Calculated properties

GaS$_3$Sb$_3$Se$_3$ (R3)
functional: HLE16
⟨ε$_∞$⟩: 12.54
isotropically averaged refractive index n(λ → ∞): 3.541

PbSiS2Se2 (C2)
functional: PET-OMAD-S (machine-learned potential)
remark: without LO-TO splitting
top zone-centre optical mode: 523 cm^-1

CoIr3Sb4Te4 (R3), -1.2% biaxial strain in the (0001) plane
functional: LDA
calculated minimum vertical band gap: 0.794 eV

Mn2Fe2Ni (I4mm), +1% uniaxial strain along [001]
functional: LDA
density of electronic states g(E) within roughly 0.2 eV on either side of the Fermi level: 1.225 states/eV per atom
spin polarisation in the vicinity of the Fermi level: -37.21 %
largest local magnetic moment (spin contribution): 3.416 μB

zinc-blende beryllium selenide (F$\bar{4}$3m), biaxial ε$_∥$ = +1%, (001) plane
functional: r2SCAN
static dielectric constant κ: 8

Ir2Rh2Cu (Cm), at 10 GPa
functional: r2SCAN+SOC
mean atomic volume: 13 A^3/atom

ordered Mg$_{0.5}$Hg$_{0.5}$Se$_{0.75}$Te$_{0.25}$ (P3m1), biaxial ε$_∥$ = -1%, (0001) plane
functional: AM05
strain energy per atom: 1.435 meV atom⁻¹
average in-plane normal stress (+ tensile, − compressive): -0.771 GPa

Ag4Ti2SeSTe4 (Cm)
functional: r2SCAN
E$_f$: -0.5 eV atom⁻¹

ordered Mg$_{0.5}$Cd$_{0.5}$ZnZr (Imma)
functional: HSE06
E$_f$: -0.1 eV atom⁻¹

CdI$_4$Na$_2$ (Cmmm)
functional: r2SCAN
mean atomic volume: 37 A^3/atom

Ag$_6$AlMg (P4/mmm)
functional: PET-MAD-S 1.6 (machine-learned potential)
E$_f$: -0.1 eV atom⁻¹

AuCaSbSr (F$\bar{4}$3m)
functional: N12
bulk modulus B: 43 GPa

GaGeSSb (P3m1)
functional: rVV10
mean atomic volume: 27 A^3/atom

silicon dioxide (SiO$_2$) (Ama2)
functional: r2SCAN
mean atomic volume: 15 A^3/atom
experiment: SiO2 (P3221): volume = 12.56 Å³/atom (diffraction)

4H-SiC (P63mc)
functional: HSE06
lowest q = 0 optical phonon frequency ν$_{opt}$ (minus sign if imaginary): 198.7 cm^-1

GaIrNb (P$\bar{6}$2m)
functional: r2SCAN
room-temperature resistivity: 55 μΩ·cm

Al$_2$Fe$_7$ (P$\bar{3}$m1), biaxially strained by +3.6% in the (0001) plane, cell otherwise fixed
functional: r2SCAN
average distance from each atom to its closest neighbor: 2.442 Å
shortest Fe–X distance (X in the first shell): 2.402 Å
longest Fe bond length in the first coordination shell: 2.990 Å

ordered Ca$_{0.25}$Sr$_{0.75}$S (P4/mmm)
functional: PBEsol
lowest q = 0 optical phonon frequency ν$_{opt}$ (minus sign if imaginary): 62.80 cm^-1
⟨ε$_∞$⟩: 4.950
linear CTE α$_{avg}$ (300 K): 13.77 ppm/°C
CTE perpendicular to c at 300 K: 14.43 ppm/°C
α$_c$ at 300 K: 12.45 ppm/°C
mode-averaged Grüneisen parameter at T = 300 K: 1.490

FI$_7$O$_2$Te$_2$ (P1)
functional: LDA
remark: doubtful
m$_e$*: 0.67 m0

Cl$_6$Li$_2$Ti (R$\bar{3}$)
functional: SG4
hole effective mass m$_h$* harmonically averaged over directions: 1.602 m0

ordered Ga$_{0.75}$Al$_{0.25}$Sb (P$\bar{4}$m2)
functional: PET-OMat-S (machine-learned potential)
average κ$_L$ at 300 K: 25.04 W/m·K
lattice thermal conductivity perpendicular to the c axis at 300 K: 26.82 W/m·K
c-axis κ$_{lat}$ at 300 K: 21.48 W/m·K
isotropic average of the lattice thermal conductivity tensor at 300 K in the absence of isotopic disorder: 25.46 W/m·K

Ba$_2$O$_6$YZr (C2/m)
functional: r2SCAN
E$_f$: -3.3 eV atom⁻¹

CuLiNa$_2$O$_2$ (I4/mmm)
functional: TASK
remark: doubtful
hole effective mass m$_h$* harmonically averaged over directions: 3.248 m0

Mo$_2$N$_4$TaW (P$\bar{3}$m1), at a pressure of 12 GPa
functional: PBEsol
mean atomic volume: 10 A^3/atom